Computed values

vdW-DF-C09 run on Bi1 K1 O6 Ru2 (space group Imm2, No. 44) finished: net moment = 0.30 μB/atom
RPBE run on Co2 Fe3 Mn1 Pt2 (space group Pmmm, No. 47) finished: net moment = 1.95 μB/atom
HSEsol run on Ce1 O1 Rb1 Se1 (space group Pmm2, No. 25) finished: net moment = 0.25 μB/atom
LDA+U run on Co1 F3 (space group R-3c, No. 167) finished: net moment = 1.00 μB/atom
DFT-PBE run on Co1 Mo1 Si1 (space group P-62m, No. 189), in the unit cell of MoCoGe finished: net moment = 0.42 μB/atom
rSCAN run on NbRu2Mn (space group Fm-3m) finished: net moment = 1.06 μB/atom
DFT-PBEsol run on Cu1 Ga1 Ni2 (space group Fm-3m, No. 225), in the unit cell of TiNi2Cu finished: net moment = 0.00 μB/atom
HSE06@PBE run on K3MoI6 (space group Fm-3m) finished: net moment = 0.30 μB/atom
DFT-PBEsol run on FeSbS4 (space group Cmmm) finished: net moment = 0.00 μB/atom
DFT (LDA) run on La1 Mn1 Ru1 Si2 (space group I-4m2, No. 119), -1.5% [100] uniaxial strain finished: net moment = 0.48 μB/atom
DFT-PBE run on Fe2 Ni5 Pt1 (space group Pmmm, No. 47) finished: net moment = 1.21 μB/atom
MS2 run on RbFeTe2 (space group C2/c) finished: net moment = 0.00 μB/atom
DFT-PBEsol run on Co1 Ru1 (space group R-3m, No. 166), +1.8% [11-20]/[1-100] shear strain (remark: not the ground state) finished: net moment = 0.44 μB/atom
PW91 run on Al3 Co1 Cu2 (space group P4/mmm, No. 123) finished: net moment = 0.08 μB/atom
WC run on Fe1 Mn1 Pt6 (space group P4/mmm, No. 123) finished: net moment = 1.09 μB/atom
DFT-PBE run on Al2 Co1 Sr1 Zn2 (space group Pmma, No. 51) finished: net moment = 0.00 μB/atom
r2SCAN+rVV10 run on B4 Co1 Fe3 (space group C2221, No. 20) finished: net moment = 0.60 μB/atom
DFT-PBEsol run on B1 Fe1 Ni1 (space group Ima2, No. 46), (001) plane strained biaxially by +1.2% finished: net moment = 0.70 μB/atom
DFT-PBE run on B2 Co1 Fe2 Mn1 (space group Cmm2, No. 35) finished: net moment = 0.85 μB/atom
vdW-DF-cx run on Ni1 P1 S3 (space group C2/m, No. 12), uniaxially strained by +3% along [100], zero transverse strain (remark: not the ground state) finished: net moment = 0.28 μB/atom
DFT (r2SCAN) run on Fe1 Ni2 O4 (space group Fd-3m, No. 227) finished: net moment = 0.29 μB/atom
PBE+D2 run on B1 Cr1 Fe1 Sb1 (space group Pmn21, No. 31) finished: net moment = 0.97 μB/atom
RPBE run on Co4 P1 Sn1 (space group P-6m2, No. 187) finished: net moment = 0.29 μB/atom
PBE+U run on Fe11ZnO16 (space group P-4m2) finished: net moment = 1.86 μB/atom; vs experiment: Zn0.25Fe2.75O4 (alloy, Fd-3m): saturation moment per atom 0.6462 μB (nanostructure, 5 K, magnetometry)
DFT (LDA) run on Co3 Fe5 Pd2 (space group P4/mmm, No. 123) finished: net moment = 1.92 μB/atom
PBE+D3(BJ) run on Se1 Te1 V1 (space group P-6m2, No. 187) finished: net moment = 0.27 μB/atom
DFT-PBEsol run on MnFePdNi5 (space group P4/mmm), -1.5% biaxial strain in the (001) plane finished: net moment = 1.18 μB/atom
DFT (r2SCAN) run on ordered FeSn0.5Si0.5 (space group P-6m2, No. 187) finished: net moment = 0.96 μB/atom
DFT (r2SCAN) run on Fe3 Mn2 Ni7 (space group Fmmm, No. 69), (001) plane strained biaxially by -1% finished: net moment = 1.69 μB/atom
DFT-PBE run on F3 Fe1 Na1 (space group Cmcm, No. 63), in the ferromagnetic phase finished: net moment = 0.80 μB/atom
DFT-PBE run on Mg1 Mn2 Se4 (space group Fd-3m, No. 227), in the ferromagnetic phase finished: net moment = 0.61 μB/atom
PBE+U run on Bi1 Fe1 O3 (space group R3m, No. 160), P = 12 GPa (remark: doubtful) finished: net moment = 1.00 μB/atom; vs experiment: Bi1 Fe1 O3 (perovskite): saturation moment per atom 0.01 μB (in a saturating field, 5 K, weak ferromagnetism of canted antiferromagnet, epitaxial film, SQUID magnetometry)